[DFT-PBEsol] Zr₂PbBaO₆ (Pmm2, orthorhombic), -2% biaxial strain in the (001) plane (remark: without LO-TO splitting): highest Γ-point phonon frequency = 757 1/cm
[DFT-PBEsol] B2PN (P-4m2) (remark: without LO-TO splitting): highest Γ-point phonon frequency = 910 1/cm
[DFT-PBEsol] ordered MgZr₀.₅Ti₀.₅O₃ (P4mm, tetragonal) (remark: without LO-TO splitting): highest Γ-point phonon frequency = 814 1/cm
[DFT-r2SCAN] B11 ZrAg (P4/nmm) (remark: without LO-TO splitting): highest Γ-point phonon frequency = 211 1/cm
[GFN1-xTB (tight binding)] InGaPAs (P-4m2), -1.2% biaxial strain in the (110) plane (remark: without LO-TO splitting): highest Γ-point phonon frequency = 363 1/cm
[DFT-PBE] rutile stannic oxide (P4₂/mnm, tetragonal), -1% biaxial strain in the (001) plane (remark: without LO-TO splitting): highest Γ-point phonon frequency = 723 1/cm; vs lab value: unstrained SnO2 (rutile, P42/mnm): highest zone-centre phonon = 782 cm⁻¹ (single crystal, B2g, Raman active)
[DFT-PBE] InSbSeTe₂, sheet (remark: without LO-TO splitting): highest Γ-point phonon frequency = 173 1/cm
[PET-OMAD-S+D3(BJ) (machine-learned potential)] PtZrS₄ (P2/c, monoclinic) (remark: without LO-TO splitting): highest Γ-point phonon frequency = 348 1/cm
[PET-MAD-S 1.6 (machine-learned potential)] In₃Au₃N₂Sb₂ (P4mm, tetragonal) (remark: without LO-TO splitting): highest Γ-point phonon frequency = 502 1/cm
[PET-OMAD-S (machine-learned potential)] MgZrH6 (R-3m) (remark: without LO-TO splitting): highest Γ-point phonon frequency = 1284 1/cm
[DFT (LDA)] ordered MoSe₀.₅S₁.₅, sheet (remark: without LO-TO splitting): highest Γ-point phonon frequency = 461 1/cm
[DFT-PBEsol] HfZrO4 (P-4m2), at 12 GPa (remark: without LO-TO splitting): highest Γ-point phonon frequency = 702 1/cm
[DFT-r2SCAN] ordered Sn₀.₂₅Si₀.₇₅C (P4̄3m, cubic), -3.6% uniaxial strain along [111], other dimensions held (remark: without LO-TO splitting): highest Γ-point phonon frequency = 842 1/cm
[PET-MAD-S 1.6 (machine-learned potential)] B2 TiZn (Pm-3m), +1.6% biaxial strain in the (001) plane, other dimensions held (remark: without LO-TO splitting): highest Γ-point phonon frequency = 214 1/cm
[PET-OMat-S (machine-learned potential)] ordered Mg₀.₅Cd₀.₂₅Zn₀.₂₅S (Pm, monoclinic) (remark: without LO-TO splitting): highest Γ-point phonon frequency = 343 1/cm
[PET-OMat-S (machine-learned potential)] CoFePt3Ni3 (P-4m2) (remark: without LO-TO splitting): highest Γ-point phonon frequency = 242 1/cm
[DFT-PBE] tetragonal tungsten silicide (remark: without LO-TO splitting): highest Γ-point phonon frequency = 434 1/cm; vs lab value: WSi2 (I4/mmm): highest zone-centre phonon = 450 cm⁻¹ (film, Raman scattering)
[PBE+D4] zinc-blende indium(III) antimonide (F4̄3m, cubic), +2% biaxial strain in the (111) plane (remark: without LO-TO splitting): highest Γ-point phonon frequency = 173 1/cm; vs lab value: unstrained InSb (zinc blende, F-43m): highest zone-centre phonon = 180 cm⁻¹ (Raman spectroscopy)
[PBE+D3(BJ)] wurtzite cadmium(II) telluride (P6₃mc, hexagonal) (remark: without LO-TO splitting): highest Γ-point phonon frequency = 147 1/cm; vs lab value: CdTe (F-43m): highest zone-centre phonon = 141 cm⁻¹ (Raman scattering)
[DFT-PBEsol] HfO2 (P42/nmc) (remark: without LO-TO splitting): highest Γ-point phonon frequency = 665 1/cm; vs lab value: HfO2 (P21/c): highest zone-centre phonon = 773 cm⁻¹ (Raman scattering)
[MACE-MPA-0 (machine-learned potential)] MoSi2-type Ni₂Ta, +2.25% biaxial strain in the (100) plane (remark: without LO-TO splitting): highest Γ-point phonon frequency = 199 1/cm
[GFN1-xTB (tight binding)] Pb3Se2Te (P-3m1) (remark: without LO-TO splitting): highest Γ-point phonon frequency = 187 1/cm
[DFT-PBEsol] gallium(III) arsenide (P6₃mc, hexagonal), on the lattice of InAs (remark: without LO-TO splitting): highest Γ-point phonon frequency = 206 1/cm; vs lab value: unstrained GaAs (F-43m): highest zone-centre phonon = 269 cm⁻¹ (far-infrared ellipsometry)
[GFN1-xTB (tight binding)] ordered InP₀.₂₅As₀.₇₅ (Pc, monoclinic) (remark: without LO-TO splitting): highest Γ-point phonon frequency = 329 1/cm
[MACE-MPA-0 (machine-learned potential)] AgNaO (R3m, rhombohedral) (remark: without LO-TO splitting): highest Γ-point phonon frequency = 326 1/cm
[DFT-PBEsol] RbAu3Se2 (P-3m1), +2.4% biaxial strain in the (0001) plane (remark: without LO-TO splitting): highest Γ-point phonon frequency = 245 1/cm
[DFT-PBEsol] AlN (P63/mmc), started as NiAs type (remark: without LO-TO splitting): highest Γ-point phonon frequency = 786 1/cm; vs lab value: AlN (F-43m): highest zone-centre phonon = 646 cm⁻¹ (film, infrared spectroscopic ellipsometry)
[DFT-PBE] ordered Hf₀.₅Zr₀.₅SiO₄ (Pmmm, orthorhombic), on the lattice of HfZrGe2O8 (remark: without LO-TO splitting): highest Γ-point phonon frequency = 834 1/cm; vs lab value: unstrained Hf0.5Zr0.5SiO4 (alloy, I41/amd): highest zone-centre phonon = 1014 cm⁻¹ (Raman spectroscopy)
[SevenNet-0 (machine-learned potential)] WVN2 (P-3m1) (remark: without LO-TO splitting): highest Γ-point phonon frequency = 603 1/cm
[DFT-PBEsol] TiMg₂SiO₆ (R3, rhombohedral) (remark: without LO-TO splitting): highest Γ-point phonon frequency = 718 1/cm
[MACE-MPA-0+D3(BJ) (machine-learned potential)] CuSe2NbO7 (Cmcm) (remark: without LO-TO splitting): highest Γ-point phonon frequency = 853 1/cm
[MACE-MPA-0 (machine-learned potential)] CuLa₂Si (P4/mmm, tetragonal) (remark: without LO-TO splitting): highest Γ-point phonon frequency = 198 1/cm